In experiments on ZrTiO4 (alloy, Pbcn), the static permittivity is 46 (293 K, capacitance bridge at 1 kHz).
Q: What does r²SCAN give for ZrTiO4 (Pca21)?
A: The static ε_r is 36.